Calculated properties

With r2SCAN, we obtain for B2 W$_{0.5}$Mo$_{0.5}$ (remark: doubtful) a mean Fermi velocity of 6.005 10⁵ m/s.
With LDA, we obtain for HfTiSi in F-43m a density of states within about 0.2 eV of the Fermi level of 1.889 states/eV per atom, a mean Fermi velocity of 1.999 10⁵ m/s, a spin polarisation near the Fermi level of 8.24 % and a largest spin moment on one atom of 0.546 μB.
Calculations on NaCl (uniaxial strain ∥ [110]: +1.6%) with GW (G0W0 from PBE) yield a calculated smallest direct gap of 7.990 eV. Experiment gives unstrained NaCl (Fm-3m) a band gap of 9.0 eV (approximate value).
With PBE, we obtain for Nb$_4$CN$_3$ in P4/mmm, tetragonal a density of states within about 0.2 eV of the Fermi level of 0.445 states/eV per atom.
Calculations on InAl2P2As in I-4m2 with PBEsol yield a transverse speed of sound in a polycrystal of 3.232 km/s and an elastic Debye temperature of 378.1 K.
With r2SCAN, we obtain for ordered Hf$_{0.5}$Ti$_{0.5}$Si in P4/mmm, tetragonal a volume of 18 Å³/atom.
With PBEsol, we obtain for PbSb$_2$O$_6$ in P$\bar{3}$1m, trigonal a formation energy of -1.5 eV/atom.
With LDA, we obtain for chalcopyrite CuGaTe$_2$ a calculated smallest direct gap of 0.424 eV. Measurements on it find a band gap of 1.23 eV (chalcopyrite).
Calculations on AlSb in F-43m (+4.5% biaxial strain in the (001) plane, other dimensions held) with GW (G0W0 from LDA) yield a calculated smallest direct gap of 1.141 eV. Measurements on unstrained AlSb (F-43m) find a smallest direct gap of 2.3 eV (300 K).
Calculations on Al in Fm-3m (+1.6% biaxial strain in the (111) plane) with LDA yield a volume of 16 Å³/atom. Experimentally, unstrained Al (Fm-3m) has a volume of 16.60 Å³/atom (diffraction).
With PET-OMat-S (machine-learned potential), we obtain for cristobalite-type BAsO$_4$ in I$\bar{4}$, tetragonal (10 GPa) a mean lattice thermal conductivity at 300 K of 37.27 W/(m K), a lattice thermal conductivity across the c axis at 300 K of 35.46 W/(m K), a lattice thermal conductivity along the c axis at 300 K of 40.90 W/(m K) and a mean lattice thermal conductivity at 300 K with a single isotope of each element of 37.41 W/(m K).
Calculations on TaAl in P4/mmm, tetragonal with PBEsol yield a calculated band gap of 0.0 eV. In experiments on TaAl (phase not stated), the band gap is 0 eV (metallic, no gap).
Calculations on ordered In$_{0.5}$Al$_{0.5}$P in P$\bar{4}$m2, tetragonal (in the GaAlP$_2$ lattice) with LDA yield a hole mass (harmonic mean over directions) of 0.271 m_e.
Calculations on L12 NaPb$_3$ with r2SCAN yield a lowest optical phonon at the zone centre (negative if imaginary) of 36.43 cm⁻¹.
Calculations on TiAgRu2 in I-4m2 with PET-OMat-S (machine-learned potential) yield an elastic constant C44 of 95.11 GPa and a Poisson's ratio (Hill average) of 0.357.
With PBEsol, we obtain for Hf2Ge in I4/mcm (+1.5% biaxial strain in the (001) plane) (remark: doubtful) an energy relative to the unstrained cell of 7.736 meV/atom.